Computed values

With r²SCAN, we obtain for Ge3P4 (No. 121) an atomic volume of 20.6 Å^3/atom.

Calculations on Nb2In11S4 (No. 164) with r²SCAN yield an atomic volume of 24.1 Å^3/atom.

With r²SCAN, we obtain for IrSi4As2 (Cm) an atomic volume of 18.3 Å^3/atom.

With rev-vdW-DF2, we obtain for Sn4Ge4SeS7 (Pm) an atomic volume of 23.1 Å^3/atom.

Calculations on calcium hydride (CaH2) (No. 225) with HSE06+D3 yield an atomic volume of 12.7 Å^3/atom. In the lab, CaH2 (Pnma) shows a volume of 11.98 Å³/atom (diffraction).

With r²SCAN, we obtain for ordered CuIn1.5Al0.5 (No. 115) an atomic volume of 19.5 Å^3/atom.

With r²SCAN, we obtain for 2H-aluminum phosphide an atomic volume of 20.6 Å^3/atom.

Calculations on PbBi3 (No. 166) with r2SCAN+rVV10 yield an atomic volume of 34.2 Å^3/atom.

Calculations on HfBeGe (P-6m2) with GGA-PBEsol yield an atomic volume of 14.4 Å^3/atom.

Calculations on Tl2Zn3Se4 (No. 13) with r²SCAN yield an atomic volume of 25.7 Å^3/atom.

Calculations on KMo2O4 (No. 2) with HSE yield an atomic volume of 13.3 Å^3/atom.

Calculations on Ba5Bi6 (No. 43) with r2SCAN+rVV10 yield an atomic volume of 42.6 Å^3/atom.

Calculations on thallium dilead pentabromide (TlPb2Br5) (No. 140) with r2SCAN+rVV10 yield an atomic volume of 30.7 Å^3/atom.

Calculations on VWMo (No. 156) with revTPSS yield an atomic volume of 14.7 Å^3/atom.

With r²SCAN, we obtain for GaNb4N3 (No. 194) an atomic volume of 12.4 Å^3/atom.

Calculations on Li5Ag4Sb3 (No. 157) with r²SCAN yield an atomic volume of 18.6 Å^3/atom.

With r2SCAN+rVV10, we obtain for NdAlO3 (R-3c) an atomic volume of 10.5 Å^3/atom. Measurements on NdAlO3 (R-3c) find a volume of 10.69 Å³/atom (diffraction).

Calculations on α-quartz silica with r²SCAN yield an atomic volume of 12.6 Å^3/atom. Experiment gives it a volume of 12.62 Å³/atom (diffraction).

Calculations on Rb6SiH3I5 (P3m1) with r2SCAN+rVV10 yield an atomic volume of 39.1 Å^3/atom.

Calculations on Ca6Pb2ON (No. 225) with revTPSS yield an atomic volume of 23.1 Å^3/atom.

With r2SCAN+rVV10, we obtain for Mo2SiS6 (No. 164) an atomic volume of 18.1 Å^3/atom.

Calculations on double perovskite lanthanum zinc titanate with HSE yield an atomic volume of 12.3 Å^3/atom. In experiments on La2ZnTiO6 (P21/c), the volume is 12.33 Å³/atom (diffraction).

Calculations on Ga4OSe4 (No. 8) with r²SCAN yield an atomic volume of 24.2 Å^3/atom.

Calculations on LuScIr2 (No. 225) with r²SCAN yield an atomic volume of 17.6 Å^3/atom.

Calculations on InSb3O6 (No. 14) with r2SCAN+rVV10 yield an atomic volume of 16.0 Å^3/atom.

With r²SCAN, we obtain for ordered CoFe2Te0.5Se2.5 (No. 187) an atomic volume of 17.5 Å^3/atom.

With r2SCAN+rVV10, we obtain for ordered Ga0.75Al0.25As (No. 156) an atomic volume of 22.6 Å^3/atom.

Calculations on K3CuIn4Se8 (P21) with r2SCAN+rVV10 yield an atomic volume of 27.9 Å^3/atom.

Calculations on BaW2ReN6 (Amm2) with r²SCAN yield an atomic volume of 14.7 Å^3/atom.

With r2SCAN+rVV10, we obtain for Cs2CdGeTe4 (C2) an atomic volume of 41.1 Å^3/atom.

With r²SCAN, we obtain for CuNbO3 (No. 161) an atomic volume of 11.1 Å^3/atom. Experiment gives CuNbO3 (C2/m) a volume of 13.54 Å³/atom (diffraction).

Calculations on SrGe3Si4 (No. 164) with r²SCAN yield an atomic volume of 22.5 Å^3/atom.